Computed values

crystal  symmetry  system  theory  result  experiment
Sn3Ca  #99  119Sn Mössbauer resonance  r2SCAN  mean isomer shift δ with respect to CaSnO3 or SnO2 2.58 mm/s  -
GaIn2BiI6  #146  -  r²SCAN+rVV10  occupation n_6s per Bi atom 2.0; Bi 6s-band center vs. VBM (occupied states) -11.27 eV; occupation n_6p per Bi atom 2.3; occupation n_5s per In atom 2.0; In 5s-band center vs. VBM (occupied states) -3.26 eV; occupation n_5p per In atom 0.9  -
NaYGeO4  Pnma  -  r2SCAN  modulus of rigidity 48.7 GPa; Young modulus 125 GPa; Poisson's ratio (μ) 0.28; ρ_calc 4.27 g/cm^3; bulk modulus 95.8 GPa; universal anisotropy factor A_U 0.02  NaYGeO4 (γ-Ca2SiO4 type, Pna21): density 4.15 g/cm³ (single crystal, X-ray density, X-ray diffraction)
Ce2SeS  R-3m  -  r2SCAN  formation energy from the elements -2.25 eV per atom  -
tetratitanium heptoxide  #1  -  r²SCAN+U  VB effective density of states at 300 K 1.1e+21 per cm³; energy offset ΔE to the next same-spin valence band 0.01 eV; energy separation between the spin-up and spin-down valence-band maxima 0.02 eV  -
CrCo3Cs2F12  #166  -  r²SCAN+U  formation energy from the elements -2.69 eV per atom  -
SnZn4Au3La2  #115  119Sn Mössbauer resonance  r2SCAN  Sn Mössbauer isomer shift with respect to CaSnO3 or SnO2 1.89 mm/s; tin quadrupole splitting Δ 1.32 mm/s; V_zz(Sn) -15.9 ×10²¹ V/m²; Sn-site field-gradient asymmetry parameter 0.00  -
Ta5Au  Cmmm  -  r2SCAN  elastic constant C44 52.9 GPa; elastic constant C55 73.0 GPa; elastic constant C66 83.7 GPa  -
Rb3Cd2SbO6  C2/m  -  r2SCAN  formation energy from the elements -1.54 eV per atom  -
V3Se2S4  #156  -  r²SCAN+rVV10  V–S nearest-neighbor distance 2.37 Å; V–Se nearest-neighbor distance 2.46 Å  -
Sc2ZnF8  #12  -  r²SCAN shifted to the HSE06 gap  refractive index (589 nm, 26° from c) 1.51; RI at 589 nm (along b) 1.52; refractive index n at 12° from [100] (λ = 589 nm) 1.56  -
LiKICl  #156  -  r²SCAN+rVV10 shifted to the HSE06 gap  n_⊥c (λ = 589 nm) 1.71; index of refraction along c at a wavelength of 589 nm 1.67  -
BiTlK2F6  #146  -  r2SCAN  volume per atom 20.2 A^3/atom  -
SrIrGe3  I4mm  -  r2SCAN  bulk resistivity times mean free path along the axis where the product is largest 24.5 ×10⁻¹⁶ Ω m²  -
Cs2Rb4Be2O5  C2/m  -  r2SCAN  energy above the convex hull 4 meV per atom; atomization energy per atom 3.77 eV per atom; ρ_calc 4.44 g/cm^3  -
Bi3AgPd4Ba2  #115  -  r²SCAN+rVV10  volume per atom 25.0 A^3/atom  -
RuHg2Br8  #2  -  r²SCAN+rVV10  m*_e (∥ layers) 4.3 m0; electron density-of-states effective mass 4.9 m0; effective density of states in the conduction band at 300 K 2.7e+20 per cm³; energy offset of the next same-spin conduction band 0.28 eV; effective mass (holes) 15 m0; in-plane hole effective mass 15 m0  -
Bi3O4F  #12  -  r²SCAN+rVV10  average Bi Bader charge 1.90 e; average O Bader charge -1.22 e; average F Bader charge -0.83 e  -
silver neptunyl(V) selenite  #2  -  r2SCAN  net magnetization 0.25 μB/atom  -
CaNi6Cu6  Immm  -  r2SCAN  shortest Ni–Ni distance 2.34 Å; shortest Cu–Cu distance 2.39 Å; Ni–Cu nearest-neighbor distance 2.39 Å; Ca–Cu nearest-neighbor distance 2.91 Å  -
Sm2LaTl3S6  #12  -  r²SCAN+rVV10  Sm–S nearest-neighbor distance 2.81 Å; La–S nearest-neighbor distance 2.88 Å; Tl–S nearest-neighbor distance 3.20 Å  -
Al2LiRbCl8  #148  -  r²SCAN+rVV10  occupation n_4p per Rb atom 6.0; Rb 4p-band center vs. VBM (occupied states) -8.30 eV; occupation n_3p per Al atom 1.5; occupation n_3p per Cl atom 5.5; Cl 3p-band center vs. VBM (occupied states) -1.25 eV  -
RhNi2S4  #2  -  r2SCAN  bulk modulus K 103 GPa  -
NiZnOS  #186  -  r2SCAN  Zn–O nearest-neighbor distance 1.86 Å; Ni–O nearest-neighbor distance 2.11 Å; Zn–S nearest-neighbor distance 2.34 Å  -
Sn3Sb4  #166  -  r²SCAN+rVV10  average atomic basin volume of tin from Bader analysis 26.6 Å3; average atomic basin volume of antimony from Bader analysis 31.1 Å3  -
RhPdSn2  Pmc21  -  r2SCAN  formation energy from the elements -0.51 eV per atom  -
RbCuHgF6  Imma  -  r2SCAN  formation energy from the elements -2.02 eV per atom  -
Ag3TaTe4  P-43m  -  r²SCAN+rVV10 shifted to the HSE06 gap  refractive index extrapolated to infinite wavelength 2.75; ε_∞ 7.57; optical constant n at 589 nm 3.20; energy at which direct absorption first reaches 1 per micrometre 2.49 eV; calculated onset energy in excess of the band gap E_g 0.59 eV; energy at which direct absorption first reaches 10 per micrometre 2.63 eV  -
C15H17NO5S2  #4  -  r²SCAN+rVV10  average atomic basin volume of carbon from Bader analysis 9.4 Å3; average atomic basin volume of hydrogen from Bader analysis 5.5 Å3; average atomic basin volume of oxygen from Bader analysis 16.6 Å3; average atomic basin volume of nitrogen from Bader analysis 13.5 Å3; average atomic basin volume of sulfur from Bader analysis 22.1 Å3  -
PbPdLi  #194  -  r2SCAN  occupation n_4d per Pd atom 9.4; mean energy of the filled palladium 4d states measured from the Fermi level -3.01 eV; occupation n_6s per Pb atom 1.6; mean energy of the filled lead 6s states measured from the Fermi level -8.89 eV; occupation n_6p per Pb atom 2.8; mean energy of the filled lead 6p states measured from the Fermi level -2.76 eV  -
AlFe2B2 MAB phase  -  -  r2SCAN  modulus of rigidity 157 GPa; Young modulus 383 GPa; Poisson's ratio (μ) 0.22; ρ_calc 5.88 g/cm^3; bulk modulus 231 GPa; universal anisotropy factor A_U 0.04  shear modulus 107.7 GPa (298 K, mechanical resonance), Young's modulus 264.5 GPa (298 K, mechanical resonance), Poisson's ratio 0.23 (polycrystal, 298 K, resonance), bulk modulus 162.4 GPa (298 K, mechanical resonance)
InVHfC  #187  -  r2SCAN  mean energy of the filled indium 5p states measured from the Fermi level -3.07 eV; occupation n_2p per C atom 3.3; mean energy of the filled carbon 2p states measured from the Fermi level -4.04 eV  -